rev-vdW-DF2 gives Pd_i (q = 0) in triclinic MgPd4As2 [P1] (28-atom cell, from the pure elements) (remark: doubtful: it includes the strain energy of another functional's geometry) a defect formation energy of 1.06 eV.
rSCAN gives orthorhombic V2AuS4 [Imm2] a density of states within about 0.4 eV of the Fermi energy of 0.591 states/eV per atom.
r2SCAN+SOC gives Sn_Se (q = 0) (site 7 of 8) in a sheet of Zr2TaSnSe8 (36-atom cell, from the pure elements) (remark: doubtful: it includes the strain energy of another functional's geometry) a defect formation energy of 1.27 eV.
OFR2 predicts that Ru_Si in tetragonal SiS2 [I-42d] (1 in 8) has a 50th-percentile optical transition energy of 5.375 eV.
HSE06+D3(BJ) gives V_Sb (q = 0) (site 1 of 2) in rhombohedral Sb3Se4 [R-3m] (49-atom cell, Se-rich) (remark: doubtful: it includes the strain energy of another functional's geometry) a defect formation energy of -1.50 eV.
HISS gives hexagonal CoIn8 [P-62m] a theoretical Eg of 0.00 eV.
HSE06 hybrid DFT gives S substituting for O (site 7 of 8) in HfTiGe2O8 [Pm] (1 in 32) (remark: doubtful: the cells may differ in a second way, such as a distortion that only some of them made, so their differences needn't come from the stated change) a theoretical largest eigenvalue gap in the neighborhood of the Fermi level of 3.319 eV and a theoretical energy gap between occupied and unoccupied states of 3.319 eV.
r2SCAN+D3(BJ) gives V_S (q = 0) (site 2 of 8) in trigonal Hf2ZrTiS8 [P3m1] (36-atom cell) an average outward relaxation of the first-neighbor shell around the defect of 0.302 angstrom and a maximum atomic displacement in the host lattice of 0.322 angstrom.
r2SCAN+D3(BJ) predicts that rhombohedral Ti3ZnN [R-3m] has a density of states within about 0.4 eV of the Fermi energy of 0.656 states/eV per atom.
BEEF-vdW predicts that tetragonal Ag4SnSe5(001) surface [I4/m] (5.5 Å film) has a density of states within about 0.2 eV of the Fermi energy of 0.556 states/eV per atom.
DFT (PBEsol) gives Rb5CuSb2 [R-3m] a lattice constant a of 6.127 angstrom and a c-axis lattice parameter of 28.55 angstrom.
r2SCAN+D3(BJ)-ATM gives the (110) surface of ZrTiPd [P4/mmm] (9.0 Å film) a density of states within about 0.2 eV of the Fermi energy of 1.076 states/eV per atom.
TM predicts that orthorhombic Ti3Al [Pmmn] has a density of states within about 0.2 eV of the Fermi energy of 0.902 states/eV per atom.
DFT (PBEsol) predicts that V_Al (q = 0) (next to 4 Co and 4 Ni) in tetragonal Co2NiAl3 [P4/mmm] (24-atom cell, from the pure elements) has a defect formation energy of 2.94 eV.
HSE06 hybrid DFT gives F substituting for C (next to 2 Hf, 1 Mo and 3 Zr) in HfZr2MoC4 [P-1] (1 in 16) a density of states within about 0.4 eV of the Fermi energy of 0.186 states/eV per atom.
HSE06 hybrid DFT gives NiAs-type AlP [P63/mmc] a density of states within about 0.4 eV of the Fermi energy of 0.105 states/eV per atom.
PBEsol+DMFT gives tetragonal TaNb2O6(001) surface [P4_2/mnm] (8.7 Å film) a max. long-lived d moment (PM state) of 0.295 μ_B, a largest equal-time local magnetic moment of any d shell of 1.458 μ_B and a ratio of the quasiparticle effective mass to the band mass of 1.301.
r2SCAN meta-GGA predicts that V substituting for Co in Co3Si [P63/mmc] (1 in 18) (remark: doubtful: a missing or small moment may come from starting with too little spin, or none) has a lattice constant a of 4.923 angstrom and a c-axis lattice parameter of 3.928 angstrom.
r2SCAN+D3(BJ)-ATM predicts that orthorhombic MgZnS2(001) surface [Pnma] (20.6 Å film) has a γ_surf of 0.71 J m⁻².
DFT-LDA predicts that monoclinic V3Co7(100) surface [C2/m] (12.4 Å film) (remark: doubtful) has a work function of 3.78 eV.
r2SCAN meta-GGA predicts that the (101) surface of Cu2ZnI4 [I-42m] (10.6 Å film) has a theoretical Eg of 2.52 eV. In the lab, Cu2ZnI4 (I-42m) shows a band gap of 3.1 eV (film, optical absorption).
HSE06 hybrid DFT gives monoclinic V8Mo4Cr(110) surface [C2/m] (7.6 Å film) (remark: doubtful: it includes the strain energy of another functional's geometry) a γ_surf of 3.16 J m⁻².
r2SCAN+D3(BJ)-ATM predicts that orthorhombic KNaC2(010) surface [Pnma] (5.4 Å film) has a γ_surf of 0.50 J m⁻².
HSE12s predicts that tetragonal TaPt(110) surface [P4/nmm] (9.4 Å film) has a density of states within about 0.2 eV of the Fermi energy of 0.651 states/eV per atom.
r2SCAN meta-GGA gives monoclinic BiAsTe3 [P2_1/m] a theoretical minimum direct energy gap of 0.874 eV.
r2SCAN meta-GGA gives tetragonal Ca3MgIn4(110) surface [P4/mmm] (5.3 Å film) (remark: doubtful: the cells may differ in a second way, such as a distortion that only some of them made, so their differences needn't come from the stated change) a slab thickness d between the centres of the outermost atoms of 3.503 angstrom.
Stillinger-Weber (force field) predicts that tetragonal Hg5SeTe4 [I-4] has a cell volume per atom of 32.5 Å^3/atom.
PET-OMat-S (machine-learned potential) gives tetragonal Ti5NbCo4 [P4/mmm] a formation energy per atom of -0.31 eV per atom.
DFT (PBEsol) predicts that Ti_Y (q = 0) in tetragonal Mg6YTi [P4/mmm] (32-atom cell) has a density of states within about 0.4 eV of the Fermi energy of 0.842 states/eV per atom, a degree of spin polarisation around EF of 1.41 %, a total spin magnetic moment of the cell of 7.856 μ_B and a maximum atom-resolved spin moment of 1.205 μ_B.
SevenNet-0 (machine-learned potential) gives V_Cl (q = 0) (2-fold site) in tetragonal KMnCl3 [I4/mcm] (30-atom cell, from the pure elements) a defect formation energy of 2.09 eV.
r2SCAN+rVV10 predicts that Sb substituting for Sn in stannite Cu2MnSnSe4 [I-42m] (1 in 4) has a density of states within about 0.4 eV of the Fermi energy of 0.149 states/eV per atom, a degree of spin polarisation around EF of 32.56 %, a total spin magnetic moment of the cell of 19.11 μ_B and a maximum atom-resolved spin moment of 4.381 μ_B.
HSE06 hybrid DFT gives the (010) surface of CaNb2O6 [C2/m] (5.7 Å film) a γ_surf of 0.95 J m⁻².